Calculated properties

| formula | space group | system | theory | calculated minimum direct energy gap [eV] | experimental value |
|---|---|---|---|---|---|
| K2MgH3F | Immm | +2% biaxial strain in the (001) plane, other dimensions held | DD-PBE0 | 6.678 | - |
| rocksalt burnt lime | Fm3̄m, No. 225 | +1.6% (111) biaxial strain | DD-RSH-CAM | 7.560 | unstrained CaO (Fm-3m): smallest direct gap = 7.08 eV (assigned to Γ though others put the least direct gap at X, at an unstated temperature) |